compound	space group	functional	remark	theoretical bandgap [eV]	observed
orthorhombic La(CN2)F	Cmcm, #63	HSE06	-	3.90	-
jervisite (NaScSi2O6)	-	HSE06	-	7.07	-
tetragonal CaMnSi	P4/nmm, #129	r2SCAN	-	0.11	-
monoclinic Pb2O(SO4)	C2/m, #12	DD-r²SCANH with spin-orbit coupling	-	5.22	-
tetragonal ordered CuIn0.5Al0.5Te2	I-4, #82	r²SCAN+rVV10	-	0.97	-
tetragonal Th4Ge3S	I4/mmm, #139	r²SCAN+rVV10	-	0.00	-
rhombohedral LuAl(BO3)2	R-3, #148	HSE06	-	7.78	-
tetragonal La2PbO	P4/nmm, #129	HSE06	-	0.00	-
Ca2Ni6As5	I4/mmm	r2SCAN	-	0.00	-
Co7Pd	Fm-3m	r2SCAN	-	0.00	-
rhombohedral MgNiF6	R-3, #148	DD-RSH-CAM	-	7.62	-
monoclinic Zn2AuF5	C2/c, #15	r²SCAN0	-	4.00	-
rhombohedral GeSe	-	HSE06	-	0.65	GeSe (Pnma): band gap 1.0 eV (single crystal, optical absorption)
monoclinic K3Ca2SbO6	C2/m, #12	r²SCAN0	-	5.76	-
catangasite (Ca3Ga3TaSi2O14)	-	HSE06	-	5.88	-
tetragonal ordered MgSe0.5S0.5	P-4m2, #115	HSE06	-	3.86	-
spherocobaltite (CoCO3)	-	r2SCAN	-	1.55	-
Ag2MgSiSe3S	Cm	DD-r²SCANH with spin-orbit coupling	-	2.33	-
Mg2VO3	P-3m1	HSE06	-	3.22	-
tetragonal Ba2LuCuO4	P4/mmm, #123	HSE06	-	3.20	-
BeGeN2	I-42d	G0W0 with spin-orbit coupling	-	4.99	BeGeN2 (Pmc21): band gap 4.9 eV (powder, diffuse reflectance)
rutile TiO2	P4_2/mnm, #136	GW (G0W0@r²SCAN)	-	3.38	band gap 3.0 eV (rutile)
monoclinic NaTaN2	Cm, #8	HSE06	-	2.40	-
Au3PTe4	Pmn21	r²SCAN+rVV10	without spin-orbit coupling	0.00	-
Lu2V2O7	C2/m	r2SCAN	-	0.46	-
orthorhombic Ba2CaAs2	Ibam, #72	HSE06	-	1.14	-
Ba2InSbSe5	Cmc21	HSE06	-	1.48	band gap 1.92 eV (powder)
rhombohedral Gd3YO6	R-3, #148	r2SCAN	-	4.32	-
rhombohedral Ba2SrTeO6	R-3, #148	DD-r²SCANH with spin-orbit coupling	-	6.72	-
monoclinic Ga2Sb2C4N2H16S7	C2/c, #15	HSE06	-	3.56	-
monoclinic CuSbS3	P2_1/c, #14	r²SCAN+rVV10	-	1.05	-
Cu2GaAlTe4	I-4	DD-RSH-CAM with spin-orbit coupling	-	1.66	Cu2GaAlTe4 (alloy, I-42d): band gap 1.45 eV (nanostructure)